First-principles data

Calculations on Cd<sub>3</sub>ZnS<sub>2</sub>Se<sub>2</sub> in Pm (+1.2% equibiaxial strain in (001)) with PBEsol yield a CBM effective mass of 0.09 m_0.

With SevenNet-0 (machine-learned potential), we obtain for TiMoNi<sub>2</sub>Si<sub>2</sub> in Pmc2<sub>1</sub> a formation energy from the elements of -0.7 eV per atom.

With r²SCAN+rVV10, we obtain for Mg<sub>2</sub>CdZnO<sub>4</sub> in P4/mmm a calculated direct band gap of 2.938 eV.

Calculations on A15 Ti<sub>3</sub>Ir with LDA yield a cell volume per atom of 15 Å³/atom. As measured, it has a volume of 15.64 Å³/atom (diffraction).

With PBEsol, we obtain for orthorhombic PtSi in Pnma (+2% equibiaxial strain in (001)) an average DOS within approximately ±0.2 eV of the Fermi level of 0.229 states/eV per atom, an E<sub>strain</sub> of 10.23 meV per atom and an average in-plane stress (σ<sub>xx</sub> + σ<sub>yy</sub>)/2 (tensile > 0) of 5.326 GPa.

Calculations on cubic SrTiO3 in Pm-3m (+1.6% uniaxial strain along [110], other dimensions held) with GW (G0W0 from PBE) yield a calculated direct band gap of 3.566 eV. Measurements on unstrained SrTiO3 (perovskite, Pm-3m) find a smallest direct gap of 3.75 eV (ellipsometry).

Calculations on Sb<sub>4</sub>Ga<sub>4</sub>P<sub>5</sub>As<sub>3</sub> in Cm with PBE yield a calculated energy gap of 0.0 eV.

With GFN1-xTB (tight binding), we obtain for ordered Ga<sub>0.8</sub>Al<sub>0.2</sub>P in R3m (remark: without LO-TO splitting) a highest Γ-point phonon frequency of 390 cm-1.

With AM05, we obtain for cubic Mg<sub>2</sub>Sn a polycrystalline shear modulus in the Voigt-Reuss-Hill approximation of 26.68 GPa, a Young's modulus E in the Hill approximation of 66.30 GPa, a second-order elastic constant C<sub>11</sub> of 73.16 GPa, a second-order elastic constant C<sub>12</sub> of 27.86 GPa, a second-order elastic constant C<sub>44</sub> of 29.76 GPa and a ν<sub>VRH</sub> of 0.243. Experiment gives it a shear modulus of 34.2 GPa (Voigt average from measured stiffnesses), a C11 of 82 GPa, a C12 of 20.8 GPa (sound velocities) and a C44 of 36.6 GPa (300 K).

With LDA, we obtain for BaCuSF in P4/nmm a cell volume per atom of 18 Å³/atom.

Calculations on TaGe in F-43m with MACE-MPA-0 (machine-learned potential) yield a cell volume per atom of 24 Å³/atom.

With LDA, we obtain for BaTi2Sb2S in P4/mmm (+1.6% uniaxial strain along [001]) a net magnetization of 0.0 Bohr magnetons per atom.

With PET-OMAD-S (machine-learned potential), we obtain for BAlSb<sub>2</sub> in P3m1 (remark: without LO-TO splitting) a highest Γ-point phonon frequency of 528 cm-1.

Calculations on ordered Sn0.5Ge0.5TiO4 in Pmmm (-0.8% uniaxial strain along [001]) with PBE yield a hole effective mass (harmonic mean over directions) of 1.635 m_0.

Calculations on InGaZnO<sub>4</sub> in R3m (+1.5% equibiaxial strain in (0001)) with HSE03 yield a calculated direct band gap of 2.537 eV. In the lab, unstrained InGaZnO4 (R-3m) shows a band gap of 3.5 eV (single crystal).

Calculations on CdPbSi in P6<sub>3</sub>/mmc with LDA (remark: doubtful: it includes the strain energy of another functional's geometry) yield a formation energy from the elements of 0.4 eV per atom.

With PBE, we obtain for ordered Mg<sub>0.5</sub>Zn<sub>0.5</sub>Se in P6<sub>3</sub>mc (+1.2% equibiaxial strain in (0001)) a relative change in the (0001) interplanar spacing of -0.881 %.

Calculations on monoclinic InSe with PBE+D3(BJ) yield a ρ of 6.253 g cm⁻³, a mean nearest-neighbour (NN) spacing of 2.683 Å, a lattice parameter a of 11.85 Å, a unit cell dimension b of 4.126 Å, a unit cell dimension c of 4.503 Å and a lattice angle β of the conventional cell of 110.8 °. Measurements on InSe (phase not stated) find a density of 5.55 g/cm³.

With PBE, we obtain for Lu<sub>2</sub>TaNbO<sub>8</sub> in P2 (+2.4% equibiaxial strain in (010)) a lattice parameter a of 5.211 Å, a unit cell dimension b of 5.322 Å, a unit cell dimension c of 5.392 Å, a ρ of 8.392 g cm⁻³, a mean nearest-neighbour (NN) spacing of 1.989 Å and a shortest Nb nearest-neighbour distance of 1.871 Å.

With r²SCAN, we obtain for MgPbS<sub>2</sub> in P4/mmm (remark: doubtful: it includes the strain energy of another functional's geometry) a formation energy from the elements of -1.0 eV per atom.

Calculations on Li<sub>2</sub>BiNbO<sub>6</sub> in R-3 with LDA yield a hole effective mass (harmonic mean over directions) of 2.170 m_0.

Calculations on LiC in Immm (-1% equibiaxial strain in (001)) with PBE (remark: without LO-TO splitting) yield a highest Γ-point phonon frequency of 1890 cm-1. In the lab, unstrained LiC (Immm) shows a highest zone-centre phonon of 1872 cm⁻¹ (powder, Raman at room temperature).

With PBE, we obtain for Ni<sub>6</sub>Au<sub>6</sub>Ga<sub>3</sub>Al in P-6m2 a formation energy from the elements of -0.1 eV per atom.

With rSCAN, we obtain for AlNbO4 in Cmmm (+2% biaxial strain in the (001) plane, other dimensions held) a CBM effective mass of 0.88 m_0.